1. tetragonal silver gallium telluride (space group P-4m2): DFT (r2SCAN) bulk elastic modulus 47 GPa; vs measured: AgGaTe2 (I-42d): bulk modulus = 41.2 GPa (by x-ray diffraction under pressure, on a powder)
2. YCo5 (space group P6/mmm), +2% uniaxial strain along [11-20]: DFT (PBEsol) total magnetic moment per atom 1.14 Bohr magnetons per atom; vs measured: unstrained YCo5 (P6/mmm): saturation moment per atom = 1.388 μB
3. trigonal PdPtAu7 (space group P-31m): PET-OMat-S (machine-learned potential) (remark: without LO-TO splitting) highest phonon wavenumber at q = 0 (without LO–TO splitting) 160 cm^-1
4. wurtzite indium(III) nitride, +2.25% (0001) biaxial strain: DFT (PBEsol) volume 15.9 Å³/atom; vs measured: unstrained InN (P63mc): volume = 15.39 Å³/atom (diffraction)
5. hexagonal Ta4SnC2Te (space group P-6m2): PET-MAD-S 1.6 (machine-learned potential) bulk elastic modulus 166 GPa
6. hexagonal NbW4CrN6 (space group P-6m2), antiferromagnetic order between adjacent (10-10) planes: hybrid DFT (HSE06) (remark: doubtful: the cells may be in different spin or electronic states, so their differences needn't come from the stated change) energy relative to the FM-initialized state -1016 meV per Cr atom
7. orthorhombic Sr2Pd2Al (space group Fdd2), +1% (001) biaxial strain: DFT (r2SCAN) a-axis length 10.52 Å, b lattice parameter 15.86 Å, unit-cell parameter c 5.994 Å, crystallographic density Dx 5.515 g/cc, average distance from each atom to its closest neighbor 2.802 Å, shortest Pd–neighbor distance in the first coordination shell 2.563 Å; vs measured: Sr2Pd2Al (Fdd2): a = 10.415, b = 15.582, c = 6.044 Å (293 K, diffraction, on the paper's own axes)
8. tetragonal MgZrIrRh (space group P-42m): MACE-MPA-0 (machine-learned potential) lowest optical-branch frequency at the BZ center (negative for an imaginary mode) 89.08 cm^-1
9. rhombohedral Y2Hf2Ni3 (space group R-3m): DFT-LDA density of states N(E) averaged over approximately EF ± 0.2 eV 0.852 states/eV per atom
10. beta-chromic phosphate, FM ordering: DFT (PBEsol) ΔHf -2.17 eV/atom
11. orthorhombic calcium titanium oxide (space group Amm2): DFT (r2SCAN) CBM effective mass 0.72 m_0
12. 1T-vanadium disulfide (space group P-3m1), under an applied pressure of 3 GPa: r2SCAN+D3(BJ) a-axis length 3.147 Å, unit-cell parameter c 5.565 Å, crystallographic density Dx 4.003 g/cc, average distance from each atom to its closest neighbor 2.322 Å, shortest S–neighbor distance in the first coordination shell 2.322 Å, first-shell S bond distance (max.) 2.322 Å; vs measured: VS2 (P-3m1) at ambient pressure: a = 3.22, c = 5.75 Å
13. trigonal W2V2STe7 (space group P3m1): r2SCAN+rVV10 density of states N(E) averaged over approximately EF ± 0.4 eV 0.209 states/eV per atom, spin polarization around the Fermi energy -1.48 %, largest local magnetic moment (spin contribution) 1.177 μB
14. hexagonal La3Pt2CuIn3 (space group P-62m), +3% shear, axes [0001] and [1-100]: DFT (r2SCAN) density of states N(E) averaged over approximately EF ± 0.2 eV 0.569 states/eV per atom, total energy per atom referenced to zero strain 3.118 meV atom⁻¹, τ 1.411 GPa
15. LaTlSeTe (space group P-6m2): DFT (PBEsol) c13 26.66 GPa, c33 57.07 GPa, c44 20.83 GPa, polycrystalline Poisson's ratio ν (Hill average) 0.293, aggregate compressional wave velocity VP 2.951 km/s, transverse wave speed cT in a polycrystalline solid 1.597 km/s
16. CaCu2O2 (space group I41/amd): HSEsol theoretical electronic band gap 2.68 eV